| Formula | Symmetry | System | Theory | Remark | Result | measured |
|---|---|---|---|---|---|---|
| MnMoH | P3m1 | - | PET-OMat-S (machine-learned potential) | - | enthalpy of formation 0.1 eV/atom | - |
| Ba2YGaS5 | Cmc21 | -0.5% biaxial strain in the (010) plane | MACE-MPA-0+D3(BJ) (machine-learned potential) | - | strain energy E_s 0.311 meV atom⁻¹; average in-plane normal stress (+ tensile, − compressive) -0.382 GPa | - |
| PbZnSe2 | P3m1 | - | HSE06@PBE | - | calculated lowest direct bandgap 1.882 eV | - |
| CrSnO3 | R3 | - | GGA-PBE | not the ground state | average volume per atom 12 Å³ per atom | - |
| MoN | P63/mmc | at 12 GPa | GGA-PBE | - | relative change in volume ΔV/V_0 -3.151 % | - |
| PbSiCSn | P3m1 | on the lattice of GeSiCSn | AM05 | doubtful | avg. Fermi velocity v_F 4.202 10⁵ m/s | - |
| rock-salt InN | Fm-3m | - | PET-MAD-S 1.6 (machine-learned potential) | - | average volume per atom 13 Å³ per atom | InN (P63mc): volume = 15.39 Å³/atom (diffraction) |
| Na3TaNb2O9 | Cmmm | - | GGA-PBEsol | doubtful | electron band mass 0.39 mₑ | - |
| TaNbAsP | Imm2 | -2% biaxial strain in the (001) plane | GGA-PBE | - | largest As–ligand distance in the first coordination shell 2.619 Å; out-of-plane strain normal to (001) 2.041 % | - |
| Ga3AlN4 | Pm | -2.25% biaxial strain in the (001) plane | GFN1-xTB (tight binding) | - | average volume per atom 12 Å³ per atom | - |
| Mo2N | I41/amd | -1.5% biaxial strain in the (001) plane | GGA-PBEsol | - | calculated E_g 0.0 eV | unstrained Mo2N (phase not stated): band gap = 0 eV (a metal, no gap) |
| SnSSe | - | two-dimensional crystal, +1.5% uniaxial strain in its plane, at right angles to a shortest lattice vector | rev-vdW-DF2 | - | electron affinity (EA) 5.6 eV | - |
| MnTe | P63/mmc | +1.5% biaxial strain in the (11-20) plane | GGA-PBEsol | doubtful | lattice parameter c 6.334 Å | unstrained MnTe (NiAs type, P63/mmc): a = 4.14, c = 6.7 Å |
| PtPdNi2Si4 | Pm | +2.4% biaxial strain in the (100) plane | GGA-PBEsol | - | average volume per atom 14 Å³ per atom | - |
| GeSi9 | Imm2 | +2.25% shear strain between [100] and [001] | GFN1-xTB (tight binding) | - | calculated E_g 0.4 eV | - |
| CuO | P4/nmm | - | rev-vdW-DF2 | - | ρ 5.592 g/cm³; mean nearest-neighbor separation 1.946 Å; a-axis length 3.839 Å; lattice parameter c 3.205 Å; shortest Cu nearest-neighbor distance 1.946 Å | CuO (C2/c): density = 6.4 g/cm³ (293 to 298 K) |